Task: estimate the r2SCAN result for hexagonal Eu3H (P6_3/mcm).
Answer: calculated band gap 0.00 eV

Q: What does HSE06 give for monoclinic K3BS3 (P2_1/c)?
A: The calculated band gap is 3.73 eV.

Task: estimate the HSE06 result for rhombohedral NbAl31Sb8As24 (R3m).
Answer: calculated band gap 0.95 eV

Task: estimate the r2SCAN result for tetragonal SrZn11 (I4_1/amd).
Answer: calculated band gap 0.00 eV

Task: estimate the r2SCAN+rVV10 result for triclinic Hg8Cd3VTe12 (P1).
Answer: calculated band gap 0.00 eV

Task: estimate the G0W0 with spin-orbit coupling result for TlAg2AlTe4 (I-4).
Answer: calculated band gap 0.71 eV

Q: What does r2SCAN give for CuO (P42/mmc)?
A: The calculated band gap is 0.40 eV.

Task: estimate the HSE06 result for tetragonal Ag2BeGeS4 (I-4).
Answer: calculated band gap 2.69 eV

Task: estimate the PBEsol result for hexagonal Zr6CoAs2 (P-62m).
Answer: calculated band gap 0.00 eV

Task: estimate the HSE06 result for monoclinic Na2HfSe3 (C2/m).
Answer: calculated band gap 2.38 eV

Q: What does HSE06 give for BeCdSi2P4 (I-4)?
A: The calculated band gap is 2.05 eV.

Task: estimate the r2SCAN result for CaPt4In6 (P-6m2).
Answer: calculated band gap 0.00 eV

Task: estimate the HSE06 result for cubic Gd2Zr2O7 (Fd-3m).
Answer: calculated band gap 4.56 eV

Q: What does r2SCAN+U give for alpha-TeO2 (P4_12_12) (nonmagnetic calculation)?
A: The calculated band gap is 3.43 eV.
When TeO2 (α, P41212) is measured, the optical gap is 3.75 eV.

Q: What does G0W0 with spin-orbit coupling give for 4H-SnS2 (P63mc)?
A: The calculated band gap is 2.15 eV.
When it is measured, the band gap is 2.22 eV (4-layer polytype, optical absorption).

Q: What does r2SCAN+rVV10 give for triclinic Ag8Hg16In7NbSe32 (P1)?
A: The calculated band gap is 0.00 eV.

Task: estimate the r2SCAN result for triclinic Cu16Zn7NiSn8S32 (P1).
Answer: calculated band gap 0.38 eV

Q: What does r2SCAN give for tetragonal CrGa2 (P4/mmm)?
A: The calculated band gap is 0.00 eV.

Q: What does G0W0 with spin-orbit coupling give for monoclinic Na2Sc2B2TeO10 (P2_1/c)?
A: The calculated band gap is 6.28 eV.

Task: estimate the G0W0 with spin-orbit coupling result for monoclinic Ag2CdSiTe3Se (Cm).
Answer: calculated band gap 1.14 eV

Task: estimate the HSE06 result for wurtzite GaN (P63mc).
Answer: calculated band gap 3.16 eV
In the lab, it shows a band gap of 3.3 eV (wurtzite).

Q: What does HSE06 give for InGa3N4 (Pmn21)?
A: The calculated band gap is 2.39 eV.
When InGa3N4 (alloy, P63mc) is measured, the band gap is 2.55 eV (film, 105 nm, 295 K, optical transmission).

Q: What does DD-RSH-CAM with spin-orbit coupling give for monoclinic CaBiO2Cl (P2_1/m)?
A: The calculated band gap is 5.55 eV.

Task: estimate the HSE06 result for monoclinic YCu2Te3 (C2/m).
Answer: calculated band gap 0.00 eV